Computed values

With LDA, we obtain for CsAgF2 (space group P4/mmm) a volume of 19.4 Å³/atom. Calculations on PtAuNi2Si2 (space group P3m1) (-0.5% biaxial strain in the (0001) plane) with PET-OMAD-S (machine-learned potential) yield a volume of 13.6 Å³/atom. With optB88-vdW, we obtain for HfO2 (space group C2/m) a volume of 14.7 Å³/atom. Experimentally, HfO2 (P21/c) has a volume of 11.53 Å³/atom (diffraction). Calculations on CuSnO2 (space group P4mm) with vdW-DF-cx (remark: doubtful: it relaxed to a cell whose proportions differ from the given one's by over 8%) yield a volume of 14.4 Å³/atom. With GGA-PBEsol, we obtain for IrPdGe (space group P6_3/mmc) a volume of 14.3 Å³/atom. With GGA-PBEsol, we obtain for Ag2O3 (space group Fdd2) (under uniaxial strain of -1% in the [001] direction) a volume of 12.3 Å³/atom. When unstrained Ag2O3 (Fdd2) is measured, the volume is 12.36 Å³/atom (diffraction). With GGA-PBE, we obtain for BaPbTi2O6 (space group P4/mmm) a volume of 12.8 Å³/atom. With LDA, we obtain for Mg6CdZnSe8 (space group Cmmm) a volume of 19.7 Å³/atom. With AM05, we obtain for LiPtF6 (space group R-3) (under uniaxial strain of -0.5% in the [0001] direction) a volume of 11.8 Å³/atom. Calculations on Sn2Ge3Se3Te2 (space group R3m) with GGA-PBEsol yield a volume of 25.4 Å³/atom. Calculations on δ-TaN (space group Fm-3m) with GGA-PBEsol yield a volume of 10.5 Å³/atom. As measured, TaN (P6/mmm) has a volume of 11.28 Å³/atom (diffraction). With PET-OMat-S (machine-learned potential), we obtain for LiMg2 (space group P-3m1) (+1.5% uniaxial strain along [11-20]) a volume of 21.9 Å³/atom. Calculations on Na2Mn2Ag3O6 (space group P-31m) with PBE+U yield a volume of 13.2 Å³/atom. With GGA-PBEsol, we obtain for CuPt-ordered In0.5Ga0.5Sb (at p = 1 GPa) a volume of 31.0 Å³/atom. With PBEsol+D3, we obtain for rock-salt AgBr (space group Fm-3m) (at p = 4 GPa) a volume of 21.0 Å³/atom. In the lab, AgBr (Fm-3m) at ambient pressure shows a volume of 24.07 Å³/atom (diffraction). Calculations on InGaZnO4 (space group R3m) (under uniaxial strain of +3% in the [0001] direction) with CHGNet 0.3.0 (machine-learned potential) yield a volume of 12.3 Å³/atom. With PET-OMat-S (machine-learned potential), we obtain for Au3Ag2Cu2Al2 (space group P3m1) (at p = 4.5 GPa) a volume of 15.3 Å³/atom. Calculations on In2AlN2Sb (space group Pm) with PET-OMat-S (machine-learned potential) yield a volume of 19.8 Å³/atom. Calculations on Sr2RuBiO6 (space group Fm-3m) with PET-OMat-S (machine-learned potential) (remark: not the ground state) yield a volume of 15.0 Å³/atom. Calculations on marcasite-type RuSb2 (space group Pnnm) (biaxial ε_∥ = -0.75%, (100) plane) with GGA-PBEsol yield a volume of 20.8 Å³/atom. Experimentally, unstrained RuSb2 (Pnnm) has a volume of 21.05 Å³/atom (diffraction). Calculations on α-Cr2O3 (under uniaxial strain of -1.5% in the [0001] direction) with GGA-PBEsol yield a volume of 9.3 Å³/atom. Experimentally, unstrained Cr2O3 (R-3c) has a volume of 9.65 Å³/atom (diffraction). Calculations on ideal β-cristobalite GeO2 (space group Fd-3m) (biaxial ε_∥ = -2%, (110) plane) with AM05 yield a volume of 21.1 Å³/atom. Experimentally, unstrained GeO2 (P42/mnm) has a volume of 9.23 Å³/atom (diffraction). With MACE-MPA-0 (machine-learned potential), we obtain for MnSiCO (space group Cm) (biaxial ε_∥ = +0.75%, (001) plane) a volume of 12.0 Å³/atom. With GGA-PBEsol, we obtain for zinc-blende CuCl (initial space group R3m) a volume of 18.5 Å³/atom. As measured, it has a volume of 19.90 Å³/atom (diffraction). Calculations on ordered Mg0.2Zn0.8O (space group R3m) (at p = 5 GPa) with GGA-PBEsol yield a volume of 11.5 Å³/atom. With rigid-ion Morse (force field), we obtain for rutile SnO2 (space group P42/mnm) (-1% uniaxial strain along [100]) a volume of 11.9 Å³/atom. Measurements on unstrained SnO2 (P42/mnm) find a volume of 11.91 Å³/atom (diffraction). With r2SCAN+SOC, we obtain for 3C-SiC (space group F-43m) a volume of 10.3 Å³/atom. Measurements on SiC (F-43m) find a volume of 10.35 Å³/atom (diffraction). With GGA-PBEsol, we obtain for WC (space group P6_3mc) a volume of 12.4 Å³/atom. In the lab, WC (P-6m2) shows a volume of 10.38 Å³/atom (300 K, diffraction). With GGA-PBE, we obtain for Pd (space group Fm-3m) (at p = 5 GPa) a volume of 14.9 Å³/atom. In the lab, Pd (Fm-3m) at ambient pressure shows a volume of 14.71 Å³/atom (diffraction). With revPBE, we obtain for Al2Cu (space group P-3m1) a volume of 14.9 Å³/atom. Experimentally, Al2Cu (I4/mcm) has a volume of 14.96 Å³/atom (diffraction). Calculations on PbZrO3 (space group Amm2) with CHGNet 0.3.0 (machine-learned potential) yield a volume of 15.3 Å³/atom. As measured, it has a volume of 14.36 Å³/atom (diffraction). With GGA-PBEsol, we obtain for LiSbTe2 (space group R-3m) a volume of 27.4 Å³/atom.